First-principles data

Li6Sb2Se3S3 (P1) | LAK | hole effective mass m_h* harmonically averaged over directions 0.993 mₑ
HfTaB2 (P4/mmm) | DFT-PBEsol | DOS within ~0.4 eV of E_F 0.329 states/eV per atom
BaPbSn2S4 (C2/m) | DFT-PBEsol (remark: doubtful) | hole effective mass m_h* harmonically averaged over directions 0.274 mₑ
Cr4Mo3WN8 (P-3m1) | DFT (r2SCAN) (remark: doubtful) | enthalpy of formation -0.45 eV atom⁻¹
CaCuF4 (I4/mcm), neutral Vac_Cu, 24-atom simulation cell | DFT-PBE | average outward movement of the atoms coordinating the defect site 0.299 Å | largest displacement of a host atom 0.310 Å
Al2AsSb (P3m1), neutral As-on-Al antisite (site 6 of 6), 48-atom cell, from the pure elements | DFT-PBEsol | formation enthalpy 1.36 eV
PbSnS2 (Amm2), neutral S_Pb, 24-atom simulation cell | DFT (r2SCAN) | M_tot per cell 2 μB | maximum spin magnetic moment on a single atom 0.624 μB
InGaSe2 (Cm), two-dimensional crystal, thickness 1 layer | PBE+D3(BJ) (remark: doubtful) | IP 5.91 eV
GaSb (I-4m2) | PET-MAD-S 1.6 (machine-learned potential) | volume 23.4 A^3/atom
HfTiSi4 (Amm2), Zr_Hf, 1 out of 9 | PET-OMat-S (machine-learned potential) | substitution energy E_sub -0.28 eV
CoFe, (001) film, about 8 Å thick ({110} on the underlying cubic axes) | DFT-PBEsol | a-axis lattice constant 2.792 Å | length of lattice vector b 3.949 Å | nearest-neighbor distance averaged over all atoms 2.378 Å | thickness between the outermost atoms 6.010 Å
Mg2CdHg2S2Te3 (Cm), (0 1 0) slab, 6.5 Å thick film | hybrid DFT (HSE06) | calculated electronic band gap 2.48 eV
tantalum nitride (TaN) (P63/mmc), (10-10) slab, 10.0 Å thick film | DFT-PBEsol | work function 4.39 eV [measured: TaN (phase not stated): work function 4.3 eV (film, approximate, gate metal)]
ScInAl2O6 (P-3m1) | DFT (r2SCAN) | a-axis lattice constant 3.240 Å | lattice parameter c 11.70 Å
AlGaB4N6 (Pm), Si substituting for B (site 1 of 4), 1 in 8 | HSE03 | calculated largest eigenvalue gap in the neighborhood of the Fermi level 1.381 eV | calculated highest occupied to lowest unoccupied eigenvalue gap 0.481 eV | M_tot per cell 0.996 μB | maximum spin magnetic moment on a single atom 0.073 μB
KTlBr2 (P-3m1), (11-20) surface, 6.8 Å film | DFT-PBEsol | CBM depth below vacuum 2.53 eV
CoP2 (P21/c) | B3LYP | calculated direct gap E_g,dir 1.425 eV [measured: band gap 0.34 eV (powder, temperature dependence of resistivity)]
Cu2InGaSe4 (I-4) | DFT-PBEsol | a-axis lattice constant 5.662 Å | lattice parameter c 11.33 Å
Fe4Pt3Pd (Cmmm) | PET-OMat-S (machine-learned potential) | incompressibility 184 GPa
tungsten dinitride (WN2) (P-6m2), (11-20) slab, 7.2 Å thick film | DFT (r2SCAN) | surface energy 3.74 J m-2
Cu2GeSe3 (Cc), (010) surface, 6.0 Å film | r2SCAN+rVV10 | work function 5.33 eV
SnSb2Te4 (R-3m) | r2SCAN+rVV10 | a-axis lattice constant 4.340 Å | lattice parameter c 42.08 Å [measured: a = 4.298, c = 41.57 Å (trigonal)]
Ge2AsP (Cm) | PBE+D3(BJ) | volume 21.3 A^3/atom
Mg8As4BrCl3 (R-3m) | HSE06@PBE | calculated electronic band gap 1.42 eV